Computed values

Task: estimate the PBEsol result for CsCl-type CaHg (Pm-3m).
Answer: volume 25.8 Å³/atom

Task: estimate the PBEsol result for In₂AlSb₃ (I-4m2).
Answer: volume 32.7 Å³/atom

Task: estimate the MACE-MPA-0+D3(BJ) (machine-learned potential) result for Bi₂Te₃ (R-3m).
Answer: volume 33.9 Å³/atom
In experiments on Bi2Te3 (R-3m), the volume is 33.87 Å³/atom (diffraction).

Q: What does PBEsol give for RuNiAl₂ (P4/mmm)?
A: The volume is 12.5 Å³/atom.

Task: estimate the PBE result for In₄GaAlAs₅P (Cm).
Answer: volume 27.0 Å³/atom

Q: What does MACE-MPA-0 (machine-learned potential) give for BaZnOSe (Pm)?
A: The volume is 23.3 Å³/atom.

Task: estimate the AM05 result for zinc blende BP (F-43m).
Answer: volume 11.8 Å³/atom
In the lab, it shows a volume of 11.68 Å³/atom (diffraction).

Task: estimate the r²SCAN result for ordered Sn₀.₅Si₀.₂₅Ge₀.₂₅O₂ (Pmmm).
Answer: volume 10.4 Å³/atom